Calculated properties

- MoOF4 [I4, no. 79]: r²SCAN+D4 E_f -2.63 eV/atom [experiment: MoOF4 (P21/c): formation enthalpy = -1380 kJ/mol (alkaline hydrolysis calorimetry)]
- UTi2TeO10 [C2/c, no. 15]: DFT (r2SCAN) ρ_calc 5.84 g/cm3, E_compound − E_competing phases -37 meV/atom, cohesion energy 5.91 eV/atom
- CsBi3S5 [Pnma, no. 62]: r²SCAN+rVV10 lowest zone-centre optical mode frequency 18 cm⁻¹, ω_max(Γ) with LO–TO splitting 315 cm⁻¹, mean wavenumber of the polar vibrational modes 93 cm⁻¹
- ScHfNi2H6 [Amm2]: DFT (r2SCAN) atomic volume 7.7 Å³ per atom
- CsRbC2 [Pnma, no. 62]: DFT (r2SCAN) atomic volume 29.2 Å³ per atom
- GeSiSbP3 [Pnma, no. 62], temperature: 300, bands: hse06, carriers: holes, doping: 19: strained cells' stresses (r²SCAN+rVV10) longitudinal elastic modulus (AMSET input) 61 GPa
- Ti2MoAl [Fm-3m]: PBEsol, harmonic lowest Γ-point optical phonon frequency (PBEsol, negative if imaginary) 167 cm⁻¹, ω_max(Γ) (PBEsol, no NAC) 340 cm⁻¹, PBEsol frequency of the softest cell-doubling mode (negative values denote imaginary modes) 127 cm⁻¹, PBEsol minimum phonon frequency ω_min (negative if imaginary, otherwise set to 0) 0 cm⁻¹, maximum phonon frequency (PBEsol) 365 cm⁻¹, mean vibrational frequency calculated with the PBEsol functional 222 cm⁻¹
- perovskite LaLuO3: DFT (r2SCAN) calculated band gap 4.65 eV [experiment: optical gap = 5.6 eV (perovskite)]